DFT results

| compound | space group | case | observed | method | remark | ionization energy [eV] |
|---|---|---|---|---|---|---|
| Janus SnSSe | P3m1 | two-dimensional structure, 2-layer slab | - | LDA | doubtful | 6.4 |
| Mo₃Se₂STe₃ | - | two-dimensional structure | - | rSCAN | doubtful | 4.9 |
| YSc₂InN₄ | I4̄m2 | (100) facet, 11.6 Å thin film | - | PBEsol | - | 3.8 |
| Si | - | (111) facet, 15.7 Å slab, dangling bonds saturated with H | - | rSCAN | - | 4.9 |
| monoclinic KO3Cl | P21/m | (010) surface, 11.2 Å film | - | optB86b-vdW | - | 6.9 |
| TaNbAsP | Imm2 | (010) facet, 3.4 Å thin film | - | PBEsol | - | 5.0 |
| Mo₃SeS₅ | - | two-dimensional structure | - | WC | doubtful | 6.0 |
| InI | - | (010) slab, thickness t ≈ 12 Å | - | PBEsol | - | 4.6 |
| Ga₄PAsSb₂ | Cm | (010) facet, 4.1 Å thin film | - | PBEsol | - | 5.1 |
| InGaTe₅ | I4̄ | (100) facet, 15.9 Å thin film | - | RPBE | - | 5.3 |
| zinc-blende GaP | F-43m | (110) surface, 15.4 Å film | ionisation energy = 6.01 eV ((110) face) | PBEsol | - | 5.3 |
| hexagonal GdCl₃ | - | (0001) facet, 4.0 Å thin film | - | r2SCAN | - | 8.6 |
| InAlO₃ | Cc | (010) facet, 9.1 Å thin film | - | PBEsol | doubtful: the cells may differ in a second way, such as a distortion that only some of them made, so their differences needn't come from the stated change | 6.7 |
| SnGeO₄ | Cmmm | (010) facet, 13.3 Å thin film | - | PBE | - | 7.4 |
| LaTaO₄ | C2/c | (010) facet, 17.1 Å thin film | - | PBE0@PBE | - | 8.5 |
| Ge₂SSe | P2₁/m | two-dimensional structure, 1L | Ge2SSe (alloy, Pnma): ionisation energy = 5.6 eV (XPS) | LDA | - | 4.9 |